crystal; symmetry; system; theory; remark; result; observed
GaSe; -; sheet, two layers, turned 180°, Se over a hollow; HSE06; -; IP 5.9 eV; -
hafnium disulfide; -; nanosheet; GLLB-SC; -; calculated band-gap energy 2.3 eV; -
AlBi₂O₆Sc; No. 146; 2 + 2 superlattice; RPBE; doubtful; hole effective mass mh* harmonically averaged over directions 2.224 m_e; -
CoCu₂NiTi₄; No. 99; 1 + 1 superlattice; PET-OMat-S (machine-learned potential); -; average volume per atom 14 Å³/atom; -
zinc-blende GaSb; F-43m; -; revPBE; -; average volume per atom 31 Å³/atom; -
AsCd₂I; -; nanosheet, two layers, turned 180°, I over As; rSCAN; -; EA 4.0 eV; -
MoSTe; No. 186; -; LDA; -; calculated band-gap energy 0.3 eV; -
AgLi₂Mg; No. 47; 3 + 3 superlattice; SevenNet-0 (machine-learned potential); -; formation energy from the elements -0.1 eV per atom; -
AlGaIn₂Sb₄; No. 6; 1 + 1 superlattice; PET-OMAD-S (machine-learned potential); -; B0 45 GPa; -
AlAs₂Ga₂InP₂; No. 6; 1 + 1 superlattice; PBEsol+D3(BJ); -; hole effective mass mh* harmonically averaged over directions 0.170 m_e; -
Al₂BaGa₂; No. 69; 3 + 3 superlattice; PBEsol; -; "theoretical density 4.910 g/cm3; mean nearest-neighbour (NN) spacing 2.806 Å; unit cell dimension a 6.381 Å; unit-cell parameter b 10.93 Å; unit-cell edge length c 19.25 Å; average nearest-neighbor distance around Al (CN = 4) 2.668 Å"; -
MoTe2; -; sheet, two layers, turned 180°, Te over Mo; rev-vdW-DF2; -; "unit cell dimension a 3.532 Å; mean nearest-neighbour (NN) spacing 2.729 Å; separation of the outermost nuclei along the surface normal 10.66 Å; spacing d between monolayer centers in the bilayer 7.033 Å"; -
MnFeNi; I4mm; -; MEAM (force field); -; "Hill shear modulus 53.94 GPa; Hill-averaged Young's modulus 145.6 GPa; elastic stiffness constant C11 263.9 GPa; elastic stiffness constant C12 83.65 GPa; elastic stiffness constant C13 136.4 GPa; elastic stiffness constant C33 210.9 GPa"; MnFeNi (alloy, Fm-3m): shear modulus = 76.1 GPa (293 K)
CN₂Nb₂Ti; No. 6; -; r²SCAN; -; average nearest-neighbor distance around Nb (CN = 3) 2.112 Å; -
GeNiPdSi; No. 6; -; r2SCAN+rVV10; -; N(E) within ~0.4 eV of EF 0.270 states/eV per atom; -
As₂Hg; No. 98; -; r²SCAN; -; N(E) within ~0.4 eV of EF 0.151 states/eV per atom; -
Ba₄Se₃Te; No. 221; -; PBE+D3; -; hole effective mass mh* harmonically averaged over directions 0.424 m_e; -
FeNbRuSc; No. 99; -; PBE; doubtful: it includes the strain energy of another functional's geometry; formation energy from the elements -0.3 eV per atom; -
SeTeW; -; nanosheet; PBE+D3(BJ); doubtful; EA 3.8 eV; -
AlGaIn₂O₆; No. 146; -; PBE; -; "unit cell dimension a 5.257 Å; unit-cell edge length c 13.78 Å; theoretical density 6.377 g/cm3; mean nearest-neighbour (NN) spacing 1.974 Å; average nearest-neighbor distance around In (CN = 6) 2.203 Å"; -
cobalt dioxide; -; nanosheet; HSE06; -; largest on-site spin moment 1.187 Bohr magnetons; -
NbWCN; Pmm2; -; PBEsol; -; average volume per atom 10 Å³/atom; -
molybdenum disulfide; -; nanosheet, two layers, turned 180°, S over S; rSCAN; -; IP 5.9 eV; -
vanadium disulfide; -; nanosheet, two layers, turned 180°, S over V; r²SCAN; -; work function Φ 5.9 eV; -
Pt; Fm-3m; -; TPSS; doubtful; N(E) within ~0.4 eV of EF 1.510 states/eV per atom; -
Hf₃N₂Si₂Zr; No. 6; -; LAK; doubtful: it includes the strain energy of another functional's geometry; formation energy from the elements -1.0 eV per atom; -
K2PtSeS; Pmmn; 2 + 2 superlattice; PBE; -; hole effective mass mh* harmonically averaged over directions 1.685 m_e; -
C₂Hf₃N₂Zr₃; No. 148; 2 + 2 superlattice; PET-OMat-S (machine-learned potential); -; elastic stiffness constant C44 102.3 GPa; -
CoFe₂Mn; No. 47; -; MEAM (force field); -; average volume per atom 12 Å³/atom; -
LiNaNb₂O₆; No. 146; 1 + 1 superlattice; PET-OMat-S (machine-learned potential); -; average volume per atom 12 Å³/atom; -
CuAgIn2S4; P-4m2; 2 + 2 superlattice; MACE-MPA-0+D3(BJ) (machine-learned potential); -; formation energy from the elements -0.5 eV per atom; -
AlGa₂P₃; No. 156; -; MACE-MPA-0 (machine-learned potential); -; average volume per atom 21 Å³/atom; -